DFT results

Crystal; Space group; System; Method; Remark; Result; observed
orthorhombic TaNbPt3; Cmcm; -; DFT (PBEsol); -; bulk modulus 259 GPa; -
triclinic Mg4Si3GeN8; P1; +2.4% uniaxial strain along [010]; DFT (r2SCAN); -; "lowest optical phonon at the zone centre (negative if imaginary) 192.8 cm⁻¹; mean electronic relative permittivity 4.224; long-wavelength refractive index (mean over directions) 2.055"; -
AuAlS2; R-3m; -; DFT (PBEsol); -; bulk modulus 86 GPa; -
trigonal SnGe; P3m1; at 3 GPa; PET-OMat-S (machine-learned potential); -; lowest optical phonon at the zone centre (negative if imaginary) 29.90 cm⁻¹; -
MgZn5; P-6m2; -; hybrid DFT (HSE06); -; volume 16.2 Å³ per atom; -
AlB2-type ScZn2; -; -; rSCAN; -; "density of states within about 0.2 eV of the Fermi level 0.588 states/eV per atom; mean Fermi velocity 5.443 10⁵ m/s"; -
trigonal AgTl2GaF6; P-3m1; -; DFT (r2SCAN); -; "density 6.343 g/cm³; mean distance to the nearest neighbour 2.145 Å; lattice constant a 5.919 Å; lattice constant c 6.043 Å; mean distance from the Ag site to its 6 nearest neighbours 2.467 Å"; -
monoclinic Mg2Ge2P3Sb; C2; -; DFT (PBEsol); -; "transverse speed of sound in a polycrystal 2.692 km/s; elastic Debye temperature 311.4 K"; -
tetragonal HfGaAl2; I4/mmm; -; DFT (PBEsol); -; volume 16.8 Å³ per atom; -
tetragonal Sc2PdAg; P4/mmm; -; rVV10; -; formation energy -0.58 eV per atom; -
orthorhombic GeSe; Pmmn; -; rVV10; -; volume 24.3 Å³ per atom; GeSe (Pnma): volume 22.57 Å³/atom (diffraction)
TiN; -; -; PET-MAD-S 1.6 (machine-learned potential); without LO-TO splitting; highest zone-center phonon 531 cm⁻¹; -